DFT (r2SCAN) run on TiY2N2 (Cmm2, No. 35) finished: formation energy per atom = -1.58 eV per atom
DFT (r2SCAN) run on Sc2LiO3 (Cmmm, No. 65) finished: net magnetization = 0.00 μB/atom
r²SCAN+rVV10 run on RuBiLaO5 (P-1, No. 2) finished: maximum local magnetic moment = 0.78 μ_B, magnetic polarization J = 0.00 T, energy gain of the FM state over the most stable alternative spin configuration = -133 meV per magnetic atom
DFT (r2SCAN) run on TiZr2O6 (P21/c, No. 14) finished: formation energy per atom = -3.59 eV per atom
r²SCAN+rVV10 run on Cr2CoCuTe6 (P-62m, No. 189) finished: formation energy per atom = -0.15 eV per atom
DFT (r2SCAN) run on GeN (C2/m, No. 12) finished: net magnetization = 0.00 μB/atom
r²SCAN+U run on VAl2O4 (110) (P4122, No. 91) finished: ionization potential = 3.83 eV
r²SCAN+U run on Hf2InFeO6 (Pca21, No. 29) finished: net magnetization = 0.00 μB/atom
r²SCAN+rVV10 run on V2O5 (I-42d) finished: volume per atom = 13.2 Å³/atom; vs experiment: V2O5 (Pmmn): volume 12.91 Å³/atom (diffraction)
DFT (r2SCAN) run on Mn4MgGe3 (P-31m, No. 162) (remark: the magnetic order is undecided) finished: net magnetization = 1.77 μB/atom
r²SCAN+rVV10 run on VCrTe4 (P21/c, No. 14) finished: volume per atom = 25.4 Å³/atom
r²SCAN+rVV10 run on In2GeTe4 (P21/m) finished: formation energy per atom = -0.28 eV per atom